First-principles data

1. Ge2 O6 Si1 Zr1 (space group Amm2): MACE-MPA-0 (machine-learned potential) cell volume per atom 13.4 A^3/atom
2. InAlNSb (space group R3m), +1% biaxial strain in the (0001) plane: MACE-MPA-0 (machine-learned potential) cell volume per atom 22.3 A^3/atom
3. BaCaZr2O6 (space group Fm-3m): SevenNet-0 (machine-learned potential) cell volume per atom 14.9 A^3/atom
4. willemite-II Si3N4 (space group I-43d), +1% biaxial strain in the (001) plane: r2SCAN+rVV10 cell volume per atom 9.6 A^3/atom; vs experiment: unstrained Si3N4 (P63/m): volume 10.39 Å³/atom (200 K, diffraction)
5. face-centered cubic platinum, +0.8% isotropic strain within the (001) plane: MEAM (force field) cell volume per atom 15.1 A^3/atom; vs experiment: unstrained Pt (Fm-3m): volume 15.09 Å³/atom (diffraction)
6. Ag2 Al3 Cu3 (space group C2/m): PET-OMat-S (machine-learned potential) cell volume per atom 14.7 A^3/atom
7. Al1 Ga1 N2 (space group Cm): MACE-MPA-0 (machine-learned potential) cell volume per atom 11.2 A^3/atom
8. L12 MgAg3: PBEsol cell volume per atom 17.0 A^3/atom; vs experiment: volume 17.34 Å³/atom (diffraction)
9. hafnium titanate (space group C2/m): r2SCAN+D3(BJ)-ATM cell volume per atom 12.7 A^3/atom
10. wurtzite aluminium nitride (space group P63mc), +1.6% strain applied along the [11-20] axis: PBEsol cell volume per atom 10.5 A^3/atom; vs experiment: unstrained AlN (P63mc): volume 10.43 Å³/atom (diffraction)
11. Ag1 Au1 O1 (space group Cmme): PBEsol cell volume per atom 17.1 A^3/atom
12. O8 Si1 Sn3 (space group Cmmm): MACE-MPA-0 (machine-learned potential) cell volume per atom 11.3 A^3/atom
13. In1 Li2 Sb1 (space group P4/mmm), +1.6% isotropic strain within the (001) plane: PBE+D3(BJ) (remark: doubtful: the k-mesh, or the interpolation on it, may be too coarse) cell volume per atom 20.1 A^3/atom
14. LaBiRu2O6 (space group R3): MACE-MPA-0 (machine-learned potential) cell volume per atom 12.7 A^3/atom
15. disodium disilicate (space group Ccc2), +0.5% isotropic strain within the (001) plane: r2SCAN cell volume per atom 13.8 A^3/atom; vs experiment: unstrained Na2Si2O5 (P21/c): volume 12.80 Å³/atom (diffraction)
16. niobium monoarsenide (space group I41md): CHGNet 0.3.0 (machine-learned potential) cell volume per atom 17.9 A^3/atom; vs experiment: volume 17.39 Å³/atom (diffraction)
17. HfZr3S8 (space group Cmmm): r2SCAN cell volume per atom 20.2 A^3/atom
18. Hf2 Mg1 O5 (space group Cmcm), -0.8% strain applied along the [010] axis: r2SCAN cell volume per atom 13.0 A^3/atom
19. KCs3BrICl2 (space group P4/mmm): PET-OMat-S (machine-learned potential) cell volume per atom 48.1 A^3/atom
20. Cu2 Ga1 In1 O4 (space group Pnnm): BLYP cell volume per atom 13.5 A^3/atom
21. Ba3 O5 Ti1 (space group I4/mcm), -1% isotropic strain within the (110) plane: rigid-ion Morse (force field) cell volume per atom 17.8 A^3/atom
22. Au1 Sb1 Sn8 (space group C222): PBE cell volume per atom 28.3 A^3/atom
23. Cs2Tl3VO4 (space group Ibam): PBE+U cell volume per atom 32.6 A^3/atom
24. Hg4ZnSe5 (space group R3m), +2% uniaxial strain along [0001]: PBEsol cell volume per atom 27.8 A^3/atom
25. gallium sesquiselenide (space group P6122), at a pressure of 1.5 GPa: PET-OMat-S (machine-learned potential) cell volume per atom 25.1 A^3/atom; vs experiment: Ga2Se3 (Cc) at ambient pressure: volume 24.56 Å³/atom (diffraction)
26. 3R-niobium(IV) selenide (space group R3m), -1.5% isotropic strain within the (0001) plane: GFN1-xTB (tight binding) cell volume per atom 17.2 A^3/atom; vs experiment: unstrained NbSe2 (R3m): volume 21.62 Å³/atom (diffraction)
27. Cd2ZnSeTe2 (space group Imm2), +2% biaxial strain in the (100) plane: LDA cell volume per atom 30.0 A^3/atom
28. Hg1 Pb1 S1 Te1 (space group R3m): LDA cell volume per atom 25.8 A^3/atom
29. stannic sulfide (space group I-42d): PBEsol+D3(BJ) cell volume per atom 24.7 A^3/atom
30. Cu5 Mg1 O6 (space group Cm): MACE-MPA-0 (machine-learned potential) cell volume per atom 11.7 A^3/atom
31. cubic Laves phase lanthanum dialuminide: PBE cell volume per atom 22.5 A^3/atom
32. Cl1 O4 Tl1 (space group F-43m): r2SCAN cell volume per atom 18.1 A^3/atom; vs experiment: volume 18.36 Å³/atom (diffraction)